DFT results

Compound	Space group	System	Method	Remark	Computed band gap [eV]	experimental value
Cs2Au2SeS5	C2	-	revM11	-	7.68	-
TaCo<sub>4</sub>Al<sub>5</sub>	#123	biaxially strained by +1% in the (001) plane	DFT (PBEsol)	-	0.00	-
CO<sub>2</sub>	#62	0.5 GPa	r2SCAN meta-GGA	-	7.29	-
La<sub>2</sub>Y<sub>3</sub>LuO<sub>9</sub>	#156	-2.4% [0001] uniaxial strain	DFT (PBEsol)	-	3.88	-
PbCrF<sub>4</sub>	#12	-	DD-r2SCANH	-	5.28	-
Cd3Se2Te	P3m1	-	MS2	-	0.41	-
Ca<sub>2</sub>TiSnPN<sub>3</sub>	#6	(001) biaxial strain, ε<sub>∥</sub> = +2.4%, ε<sub>⊥</sub> = 0	HSE06 hybrid DFT	-	0.80	-
Fe<sub>3</sub>Pt<sub>4</sub>Si	#139	lattice fixed to that of Fe<sub>3</sub>Co<sub>4</sub>Si	DFT (PBEsol)	-	0.00	-
Nb<sub>2</sub>CrRu	#225	-	WC	-	0.00	-
Cr<sub>3</sub>MnSe<sub>8</sub>	#166	-	PBEsol+DMFT	-	0.00	-
Cd<sub>3</sub>Be<sub>5</sub>S<sub>4</sub>Se<sub>4</sub>	#156	12 GPa	r2SCAN meta-GGA	-	0.92	-
PbSnZnTe<sub>3</sub>	#44	-	DFT (PBEsol)	-	0.00	-
V<sub>2</sub>InN	#194	lattice fixed to that of Ti<sub>2</sub>InN	HSE06 hybrid DFT	-	0.00	-
Hg2Zn2STe3	Pmmm	on the lattice of Hg2Sn2STe3	HSE06 hybrid DFT	-	0.00	-
Mg<sub>2</sub>HgCdSe<sub>4</sub>	#143	-	MS0	-	1.08	-
BaCaTi<sub>2</sub>O<sub>6</sub>	#25	biaxially strained by -2.4% in the (100) plane	evGW@r2SCAN	-	4.52	-
CF<sub>3</sub>I	#64	0.5 GPa	HSE06+D3(BJ)	-	4.60	-
alpha-Zn<sub>3</sub>P<sub>2</sub>	-	biaxially strained by -1% in the (001) plane	HSE06 hybrid DFT	-	1.18	unstrained Zn3P2 (P42/nmc): band gap = 1.5 eV
Rb2Na2AuBr2Cl	P2/m	-	HSE06 hybrid DFT	-	2.94	-
Y<sub>2</sub>ScInN	#123	-	revTPSS	-	0.00	-
LaTaN<sub>2</sub>O	#69	biaxially strained by +0.75% in the (001) plane	HSE06 hybrid DFT	-	1.56	unstrained LaTaN2O (alloy, C2/m): band gap = 1.9 eV (optical measurement)
AlO	#44	(010) biaxial strain, ε<sub>∥</sub> = -3%, ε<sub>⊥</sub> = 0	DFT (PBEsol)	-	2.00	-
LuCuO2	P63/mmc	-	BEEF-vdW	-	2.39	-
In<sub>6</sub>GaAs<sub>7</sub>	#146	-	GW (G0W0@r2SCAN)	-	0.38	-
UO<sub>2</sub>Br	#63	+1.6% [100] uniaxial strain	B3PW91	doubtful	2.55	-
Al<sub>2</sub>PbZrO<sub>6</sub>	#146	-	r2SCAN0	-	5.33	-
LaOs<sub>2</sub>Ge<sub>2</sub>	#139	lattice fixed to that of PuOs<sub>2</sub>Ge<sub>2</sub>	HSE06 hybrid DFT	-	0.00	-
Ti<sub>5</sub>NbIr<sub>6</sub>	#71	-	vdW-DF3-opt2	-	0.00	-
C<sub>4</sub>H<sub>4</sub>N<sub>2</sub>O<sub>3</sub>	#2	3 GPa	DD-r2SCANH	-	4.88	-
RbAs<sub>4</sub>N<sub>3</sub>O<sub>6</sub>	#191	-	vdW-DF-C09	-	2.63	-
Fe<sub>3</sub>Pt<sub>2</sub>	#139	-	r2SCAN+rVV10	-	0.00	-
Cu<sub>2</sub>SnTe<sub>3</sub>	#9	-	HSE06 hybrid DFT	doubtful	0.30	-